DFT results

We ran HSE06 on FGaO in P41212 and found that its calculated smallest direct gap is 5.12 eV, its density is 5.07 g/cm^3 and its energy relative to the most stable decomposition products is 9 meV atom⁻¹. When CaCd4La in Imm2 is calculated with r2SCAN, the E_f is -0.4 eV atom⁻¹. We ran HSE06 on a neutral vacancy on the O sublattice (VO) in Ag2O4SiZn in Pc and found that its net moment change per monovacancy (ΔM_vac) is 0.00 μ_B. We ran HSE06 on O6Sr2WZn in P21/c and found that its calculated smallest direct gap is 4.87 eV, its density is 6.91 g/cm^3 and its energy relative to the most stable decomposition products is 0 meV atom⁻¹. We ran r2SCAN on O at an interstitial site (O(i)) in AlC3Mo2Nb2 in P63/mmc and found that its O–host binding energy for a single guest atom is 3.76 eV, its ΔV on adding one O atom is 3.2 Å3 and its total magnetic moment of the cell with one extra O atom relative to the pristine cell is 0.00 μ_B. When CV2Zn in P63/mmc is calculated with r2SCAN, the density is 6.31 g/cm^3, the energy relative to the most stable decomposition products is 6 meV atom⁻¹, the cohesive energy per atom is 5.04 eV atom⁻¹ and the density of states at the Fermi level is 0.42 per eV per atom. We ran r2SCAN on the (001) surface of YCoIn5 in P4/mmm (remark: on the YIn side of (001), O next to Y, H to In and Y) and found that its dissociation barrier of adsorbed H2O (r2SCAN) is 0.82 eV, its transition-state energy ETS for dissociative adsorption of H2O (r²SCAN) is -0.097 eV and its DFT-r2SCAN energy of side-by-side H2O dissociation products is -1.32 eV. We ran r2SCAN on clinoenstatite (MgO3Si) and found that its bulk modulus is 116 GPa. Experiment gives MgO3Si (P21/c) a bulk modulus of 108.5 GPa (powder, synchrotron X-ray diffraction in a multi-anvil press). When CdF6U in Fm-3m is calculated with r²SCAN+rVV10, the V/N is 21 A^3/atom. When GaNb3O9(210) surface in Pmc21 is calculated with r2SCAN, the E_surf is 0.8 J/m2. We ran DD-RSH-CAM on Mg6TiO8 in Fm-3m and found that its calculated bandgap difference (lowest direct − fundamental, DD-RSH-CAM) is 0.01 eV. We ran r2SCAN on PdSn6Sr2(20-21) surface in P-3m1 and found that its workfunction is 3.6 eV.